{"compound": "OsSe2", "space_group": "Pnnm", "experiment": "OsSe2 (Pa-3): volume = 17.52 Å³/atom (diffraction)", "method": "PET-MAD-S 1.6 (machine-learned potential)", "average volume per atom [Å³/atom]": 18.6}